DFT results

Q: What does PBE+D3 give for Sn (elemental tin) (P6$_{3}$/mmc, hexagonal)?
A: The volume per atom is 36.1 Å^3/atom.
Experimentally, Sn (I41/amd) has a volume of 27.05 Å³/atom (diffraction).